Q: What does PET-OMat-S (machine-learned potential) give for Ta2NbVSi2 (space group P3m1, No. 156)?
A: The shear modulus (Hill average) is 36.42 GPa, the Young's modulus (Hill average) is 101.5 GPa, the elastic constant C11 is 217.5 GPa, the elastic constant C12 is 115.0 GPa, the elastic constant C13 is 134.6 GPa and the elastic constant C33 is 233.3 GPa.

Task: estimate the EAM (force field) result for Fe2PtNi (space group R3m, No. 160).
Answer: shear modulus (Hill average) 43.85 GPa, Young's modulus (Hill average) 120.0 GPa, elastic constant C11 246.2 GPa, elastic constant C12 126.0 GPa, elastic constant C13 91.43 GPa and elastic constant C33 254.4 GPa

In the lab, MnNi4 (alloy, Fm-3m) shows a Young's modulus of 191 GPa (nanoindentation).
Task: estimate the MEAM (force field) result for MnNi4 (space group R-3m).
Answer: shear modulus (Hill average) 77.78 GPa, Young's modulus (Hill average) 203.0 GPa, elastic constant C11 305.5 GPa, elastic constant C12 124.9 GPa, elastic constant C13 101.7 GPa and elastic constant C33 296.1 GPa

Q: What does PET-MAD-S 1.6 (machine-learned potential) give for Sn2Zn3SeTe4 (space group Cm, No. 8)?
A: The shear modulus (Hill average) is 10.52 GPa and the Young's modulus (Hill average) is 26.31 GPa.